First-principles data

crystal  symmetry  system  method  remark  result  expt.
rutile HfO2  P42/mnm, #136  -  PW91  -  electron effective mass 0.72 m_e  -
LaPdPb2  P4/mmm  -  PBEsol  -  formation energy -0.44 eV/atom  -
CdS  Cmc21, #36  -  PET-OMAD-S (machine-learned potential)  -  volume 24.8 Å³/atom  CdS (F-43m): volume = 24.81 Å³/atom (diffraction)
wurtzite InP  P63mc, #186  -  PBEsol  -  elastic Debye temperature 292.4 K  InP (zincblende, F-43m): Debye temperature = 420 K (273 K, calorimetric)
MgSe  Cmc21  -  PBEsol  -  elastic Debye temperature 238.3 K  -
AlB2-type YB2  -  pressure: 4 GPa  PBE  -  density of states within about 0.2 eV of the Fermi level 0.321 states/eV per atom; mean Fermi velocity 6.051 10⁵ m/s  -
Ag  Fm-3m  +0.75% biaxial strain in the (001) plane  revPBE  doubtful: the k-mesh, or the interpolation on it, may be too coarse  volume 18.3 Å³/atom  unstrained Ag (Fm-3m): volume = 16.87 Å³/atom (diffraction)
wurtzite BeTe  -  -  r2SCAN  -  electron effective mass 0.35 m_e  -
CuIr  P-3m1, #164  -  SevenNet-0 (machine-learned potential)  -  lowest optical phonon at the zone centre (negative if imaginary) 53.83 cm⁻¹  -
NbAl2Ir  P4/mmm  -  PBEsol  -  lowest optical phonon at the zone centre (negative if imaginary) 97.09 cm⁻¹; resistivity from phonons at 300 K (in the basal plane) 15.94 μΩ cm; resistivity from phonons at 300 K (along c) 40.13 μΩ cm; electron-phonon coupling constant λ 0.491; electrons' mean free path at 300 K 6.292 nm  -
AlB2N2P  I-4m2, #119  -  PBE  -  elastic constant C13 126.7 GPa; elastic constant C33 389.0 GPa; elastic constant C44 191.8 GPa; Poisson's ratio (Hill average) 0.188; Vickers hardness (empirical estimate) 24.71 GPa; longitudinal speed of sound in a polycrystal 11.63 km/s  -
Cs2GeCl6  Fm-3m, #225  -  r2SCAN  -  formation energy -1.65 eV/atom  formation enthalpy = -1451 kJ/mol (single crystal, 298 K)
Rb6Te2Se  Immm, #71  -  LDA  doubtful  hole mass (harmonic mean over directions) 2.022 m_e  -
NiAs-type ScTe  P63/mmc, #194  -  PBEsol  -  elastic Debye temperature 283.5 K  -
zinc-blende ZnS  F-43m  -2% biaxial strain in the (001) plane  PBEsol  -  bulk modulus 86 GPa  unstrained ZnS (sphalerite, F-43m): bulk modulus = 77.1 GPa (298 K, adiabatic, from single-crystal constants)
BeZnS2  P-4m2, #115  -  PET-OMAD-S (machine-learned potential)  -  transverse speed of sound in a polycrystal 3.637 km/s; elastic Debye temperature 472.6 K  -
antifluorite Li2S  Fm-3m  -  PBEsol  -  hole mass (harmonic mean over directions) 0.698 m_e; shear modulus (Hill average) 33.62 GPa; Young's modulus (Hill average) 79.65 GPa; elastic constant C11 85.82 GPa; elastic constant C12 20.19 GPa  -
B3 AlSb  -  -  GW (G₀W₀@PBE)  -  computed smallest direct gap 2.337 eV  smallest direct gap = 2.22 eV (zincblende)
B2AsN  P-4m2, #115  -  PET-OMAD-S (machine-learned potential)  -  shear modulus (Hill average) 136.3 GPa; Young's modulus (Hill average) 331.9 GPa; highest zone-centre vibration of the computed cell 947.2 cm⁻¹; energy of mixing from BN and BAs in the F-43m structure 710.2 meV/atom; Poisson's ratio (Hill average) 0.217; longitudinal speed of sound in a polycrystal 8.839 km/s  -
ordered Mg0.5Zn0.5O  R-3m, #166  (0001)-plane biaxial strain: +1.5%  PBEsol  -  lattice constant a 3.051 Å; lattice constant c 14.48 Å; density 5.192 g/cm³; mean distance to the nearest neighbour 2.127 Å; shortest distance from O to its first shell of neighbours 2.119 Å; longest distance from O to its first shell of neighbours 2.152 Å  -
ordered BaMg2Sb0.5As1.5  Cm, #8  -  LDA  -  formation energy -0.93 eV/atom  -
C15 LaRh2  Fd-3m  -  r2SCAN  -  density of states within about 0.2 eV of the Fermi level 0.459 states/eV per atom; Drude plasma energy (mean over directions) 3.705 eV; resistivity times mean free path, ρλ (mean over directions) 17.51 10⁻¹⁶ Ω m²  -
Ta2RuPt  I4/mmm, #139  -  PBEsol  -  bulk modulus 272 GPa  -
ordered InP0.5Sb0.5  R-3m, #166  -  r2SCAN  -  resistivity times mean free path, ρλ (mean over directions) 12.31 10⁻¹⁶ Ω m²; resistivity times mean free path, ρλ (in the basal plane) 11.51 10⁻¹⁶ Ω m²; resistivity times mean free path, ρλ (along c) 14.30 10⁻¹⁶ Ω m²; Poisson's ratio (Hill average) 0.322; longitudinal speed of sound in a polycrystal 3.939 km/s; transverse speed of sound in a polycrystal 2.020 km/s  -
Li3Sb  Fm-3m  -  r2SCAN  -  volume 17.4 Å³/atom  volume = 17.64 Å³/atom (diffraction)
C15 ZrW2  -  -  r2SCAN  -  electron-phonon coupling constant λ 0.207; electrons' mean free path at 300 K 15.87 nm  -
ordered Ge0.75Si0.25  P-4m2, #115  +4.5% uniaxial strain parallel to [001]  MS2  -  volume 22.6 Å³/atom  -
half-Heusler LiZnP  -  -0.75% uniaxial strain parallel to [111]  PBEsol  -  lattice constant a 5.675 Å; density 3.754 g/cm³; mean distance to the nearest neighbour 2.447 Å; shortest distance from Zn to its first shell of neighbours 2.445 Å; longest distance from Zn to its first shell of neighbours 2.462 Å; mean transverse strain 0.133 %  unstrained LiZnP (filled zincblende, F-43m): a = 5.76 Å
AlB2P2As  I-4m2  +1% uniaxial strain along [001]  GW (G₀W₀@PBE)  -  computed smallest direct gap 1.481 eV  -
zircon-type LuPO4  I41/amd, #141  -  AM05  -  computed band gap 5.96 eV  optical gap = 8.6 eV (host exciton creation energy)
ordered CdSe0.75S0.25  Cm, #8  -  PET-OMAD-S (machine-learned potential)  -  shear modulus (Hill average) 14.75 GPa; Young's modulus (Hill average) 40.48 GPa; highest zone-centre vibration of the computed cell 257.4 cm⁻¹; energy of mixing from CdSe and CdS in the P63mc structure 4.371 meV/atom; Poisson's ratio (Hill average) 0.372; longitudinal speed of sound in a polycrystal 3.639 km/s  -
zinc-blende GaP  F-43m, #216  (001)-plane biaxial strain: +0.5%  PBEsol  -  volume 20.2 Å³/atom  unstrained GaP (F-43m): volume = 20.24 Å³/atom (diffraction)